First-principles data

compound & space group & case & observed & functional & remark & result \\
\hline
Mg2Ni3B & R-3m & - & - & SevenNet-0 (machine-learned potential) & - & V/N 11.8 Å3/atom \\
rock-salt BaS & Fm-3m & +2.4% biaxial strain in the (001) plane & unstrained BaS (Fm-3m): volume 32.58 Å³/atom (diffraction) & PET-OMat-S+D3(BJ) (machine-learned potential) & - & V/N 33.9 Å3/atom \\
TiMoVC2 & R3m & - & - & r2SCAN & - & electronic DOS in a window of about ±0.2 eV centered on the Fermi energy 0.383 states/eV per atom; directionally averaged bare plasma frequency 4.264 eV; intraband plasma frequency ω_p (E ∥ ab) 4.235 eV; ω_p ∥ c 4.323 eV; (ρλ)_avg over directions 13.71 10⁻¹⁶ Ω m²; basal-plane ρλ 14.06 10⁻¹⁶ Ω m² \\
BePd2 & I4/mmm & - & - & PET-OMAD-S (machine-learned potential) & - & ΔH_f -0.53 eV per atom \\
InBN₂ & No. 115 & -3% biaxial strain parallel to (001), zero out-of-plane strain & - & HSE06@PBE & - & computed E_gap 2.10 eV \\
ceria (CeO2) & Fm-3m & -2% biaxial strain in the (001) plane & - & r2SCAN & - & wavenumber of the lowest-lying optical phonon at the Brillouin zone centre (negative if imaginary) 292.2 1/cm \\
rock salt strontium selenide & - & under biaxial strain of -3% in the (001) plane & unstrained SrSe (NaCl structure, Fm-3m): smallest direct gap 4.47 eV (2 K, at X) & GW (G0W0 from PBE) & - & computed minimum direct band gap 3.905 eV \\
Cd₄Se₃S & No. 8 & - & - & PBEsol & - & V/N 27.4 Å3/atom \\
diamond (carbon) & - & under an applied pressure of 4 GPa & C (diamond, Fd-3m) at ambient pressure: bulk modulus 443 GPa & PBEsol & - & bulk modulus 465 GPa \\
L11 PtCu & - & under biaxial strain of +2% in the (0001) plane & - & PBEsol & doubtful & electronic DOS in a window of about ±0.2 eV centered on the Fermi energy 0.471 states/eV per atom; E_strain 12.66 meV per atom \\
cubic BAs & F-43m & - & volume 13.63 Å³/atom (diffraction) & r2SCAN & - & V/N 13.7 Å3/atom \\
L12 PtCu₃ & - & under biaxial strain of +1.5% in the (111) plane & - & SevenNet-l3i5 (machine-learned potential) & - & V/N 13.1 Å3/atom \\
Pt & Fm-3m & - & plasma energy 5.15 eV (fcc, optical) & PBE & - & electronic DOS in a window of about ±0.2 eV centered on the Fermi energy 1.781 states/eV per atom; ⟨v_F⟩ 4.293 10⁵ m/s; directionally averaged bare plasma frequency 8.909 eV; (ρλ)_avg over directions 3.454 10⁻¹⁶ Ω m² \\
defect chalcopyrite cadmium indium telluride & - & - & - & PBEsol & - & ΔH_f -0.32 eV per atom \\
HfTiWC₂ & No. 160 & - & - & MACE-MPA-0 (machine-learned potential) & - & isotropic shear modulus μ (Hill approximation) 95.90 GPa; VRH Young's modulus 252.6 GPa; elastic stiffness coefficient c11 404.1 GPa; elastic stiffness coefficient c12 130.2 GPa; elastic stiffness coefficient c13 145.8 GPa; elastic stiffness coefficient c33 418.3 GPa \\
YZrB4 & Pmmm & - & - & PET-OMAD-S (machine-learned potential) & - & isotropic shear modulus μ (Hill approximation) 179.2 GPa; VRH Young's modulus 410.2 GPa; maximum phonon frequency at Γ (simulation cell) 746.3 1/cm; mixing energy relative to YB₂ and ZrB₂ in the P6/mmm structure 1.920 meV per atom; Poisson's ratio from the Hill-averaged bulk and shear moduli 0.144; polycrystalline longitudinal elastic wave velocity v_l 8.713 km s⁻¹ \\
tetragonal calcium carbide & - & under an applied pressure of 20 GPa & - & r2SCAN & - & ΔV/V_0 -19.39 % \\
AlB₂N₂P & No. 119 & - & - & PBEsol & - & V/N 9.3 Å3/atom \\
CsLi3F4 & Pm-3m & - & - & PBE & - & isotropic shear modulus μ (Hill approximation) 15.90 GPa; VRH Young's modulus 41.20 GPa; maximum phonon frequency at Γ (simulation cell) 375.4 1/cm; Poisson's ratio from the Hill-averaged bulk and shear moduli 0.296; polycrystalline longitudinal elastic wave velocity v_l 4.444 km s⁻¹; transverse elastic wave velocity in the polycrystal 2.393 km s⁻¹ \\
FeSi-type osmium monosilicide & - & - & - & PBEsol & - & wavenumber of the lowest-lying optical phonon at the Brillouin zone centre (negative if imaginary) 119.1 1/cm; average lattice thermal conductivity at 300 K 15.31 W/(m·K); average κ_L at 300 K (isotopically pure) 15.54 W/(m·K) \\
NbW₂ & No. 164 & - & - & PBEsol & - & V/N 16.2 Å3/atom \\
GaAlN₂ & No. 160 & +0.5% axial strain in the [11̄00] direction & - & HSE06@PBE & - & computed minimum direct band gap 3.970 eV \\
BaScGeH & No. 156 & using the BaAlGeH cell parameters & - & B3LYP & - & computed E_gap 1.96 eV \\
InBP₂ & No. 156 & - & - & PET-OMAD-S (machine-learned potential) & - & elastic stiffness coefficient c44 44.43 GPa; Poisson's ratio from the Hill-averaged bulk and shear moduli 0.284; Vickers hardness predicted by an empirical model 6.790 GPa; polycrystalline longitudinal elastic wave velocity v_l 5.806 km s⁻¹; transverse elastic wave velocity in the polycrystal 3.188 km s⁻¹; elastic Debye temperature θ_D 406.8 K \\